compound; symmetry; system; experiment; method; volume [Å³ per atom]
Sn2ZnO3 (tin zinc oxide); No. 71; -; -; PBE; 16
ordered ZnS0.5Se0.5; No. 156; uniaxial [0001] strain of +1%; -; Stillinger-Weber (force field); 21
Cs6OBr4; No. 167; +1.6% (0001) biaxial strain; -; PET-OMAD-S (machine-learned potential); 42
Ni; Im-3m; -; Ni (Fm-3m): volume 10.94 Å³/atom (293 K, diffraction); EAM (force field); 11